Simulation summary

ordered W0.5Mo0.5Si2(100) surface [C2/m, No. 12], 3.9 Å thin film; PBE; density of states within about 0.2 eV of the Fermi energy: 1.109 states/eV per atom
copper disulphide [Pa-3, No. 205], point defect P_S, 1 out of 16; PBE; density of states within about 0.4 eV of the Fermi energy: 0.481 states/eV per atom
K2Na3Cl5 [I4/mmm], (100) surface, 6.3 Å film; PBE+D3; electron affinity χ: 1.79 eV
Sn3SeTe2 [P-3m1], N substituting for Se, 1 in 4; PBEsol (remark: doubtful); substitution energy E_sub: 2.37 eV
ThAl3 [P6_3/mmc, No. 194]; PBEsol; E_form: -0.39 eV per atom [lab value: formation enthalpy -26.7 kcal/mol (298 K)]
ordered InP0.8As0.2 [R3m, No. 160]; PBE; atomic volume: 27.1 Å³ per atom
hexagonal lanthanum(III) oxide(0001) surface [P-3m1, No. 164], 6.0 Å thin film; PBEsol; electron affinity χ: 1.69 eV [lab value: La2O3 (P-3m1): electron affinity 1.9 eV]
γ-gallium monoselenide [R3m, No. 160]; LDA; atomic volume: 23.4 Å³ per atom [lab value: GaSe (P63/mmc): volume 24.24 Å³/atom (diffraction)]
RhPt(110) surface [P4/mmm, No. 123], 9.6 Å thin film; PBE; density of states within about 0.2 eV of the Fermi energy: 1.854 states/eV per atom
SrCu2Sb2 [P4/nmm, No. 129]; rSCAN; density of states within about 0.4 eV of the Fermi energy: 0.255 states/eV per atom
TiVRuC [P-3m1, No. 164], point defect B_C (next to 6 Ti), 1 out of 8; PBEsol; density of states within about 0.4 eV of the Fermi energy: 0.699 states/eV per atom
K4NiPdAs4 [C2/m]; r²SCAN; atomic volume: 27.3 Å³ per atom